B2 HfIr (Pm-3m) by PBE → volume 18 Å³ per atom
SnAg2Tl2Te4 (No. 72) by r²SCAN+rVV10 → volume 32 Å³ per atom
NiMnLiGe (No. 216) by r²SCAN → volume 13 Å³ per atom
Cs2NaNiF6 (C2/m) by r²SCAN+U → volume 17 Å³ per atom
NiFe2P6 (No. 58) by PBE → volume 13 Å³ per atom
Ir4ScEu (No. 216) by r²SCAN → volume 18 Å³ per atom
BaSrIrH5 (P4/nmm) by r²SCAN → volume 15 Å³ per atom
VBaNaO4 (No. 143) by r²SCANh → volume 15 Å³ per atom
Ga2AuO4H (No. 166) by r²SCAN → volume 10 Å³ per atom
TaFeSr2O6 (No. 87) by PBE → volume 13 Å³ per atom [measured: TaFeSr2O6 (P21/c): volume = 12.57 Å³/atom (diffraction)]
P2NH3S2 (No. 1) by r²SCAN+D4 → volume 17 Å³ per atom
Hf2ZnSb2 (Immm) by r²SCAN → volume 21 Å³ per atom
Be3CrO5H (P-3m1) by r²SCAN+rVV10 → volume 7 Å³ per atom
Pt5K4Ge3 (No. 146), nonmagnetic calculation by r²SCAN → volume 26 Å³ per atom
PtY6As2 (No. 189) by r²SCAN → volume 25 Å³ per atom
LiGaF4 (Cmmm) by r²SCAN → volume 10 Å³ per atom
LuMgPb (P-62m), no spin by r²SCAN → volume 25 Å³ per atom
CrBF5 (No. 15) by r²SCAN+rVV10 → volume 13 Å³ per atom
MoScO3 (No. 155) by r²SCAN+U → volume 12 Å³ per atom
Cu2CaSiS4 (No. 7) by r²SCAN → volume 20 Å³ per atom
La3Rh9Ga2Ge4 (P-62m) by r²SCAN → volume 17 Å³ per atom
CuTbSi (No. 194) by PBEsol → volume 18 Å³ per atom
TlCuSe2 (I-42d) by r²SCAN+rVV10 → volume 25 Å³ per atom [measured: volume = 24.81 Å³/atom (diffraction)]
TcFe2MnO6 (No. 2) by r²SCAN+U → volume 11 Å³ per atom